DFT results

According to BEEF-vdW, indium monotelluride-I ((100)-plane biaxial strain: -0.8%) has a computed smallest direct gap of 0.238 eV. As measured, unstrained InTe (tetragonal TlSe-type, I4/mcm) has a band gap of 0.4 eV (77 K, scanning tunnelling spectroscopy).

At the DFT-PBEsol level, CaBePH in P3m1 (remark: without LO-TO splitting) shows a top optical phonon of 1387 cm⁻¹.

At the r2SCAN+D3(BJ) level, Ca2PbCl6 in P-31m shows a bulk modulus of 18 GPa.

At the DFT-PBEsol level, BeCdSe2 in I-42d shows a mean electron mass of 0.16 electron masses.

At the TM level, ordered InAs0.25Sb0.75 in Pc (remark: doubtful: it includes the strain energy of another functional's geometry) shows an energy of formation of -0.05 eV per atom.

According to r2SCAN+D3(BJ), In3TeS2 in P-3m1 (on the lattice of Bi3TeS2) has a computed band gap of 0.00 eV.

According to PET-MAD-S 1.6 (machine-learned potential), ordered CdS0.75Te0.25 in Cmmm has a volume of 22.1 Å³ per atom.

At the DFT-r2SCAN level, Ti7Cr6 in R-3m shows an energy of formation of 0.16 eV per atom.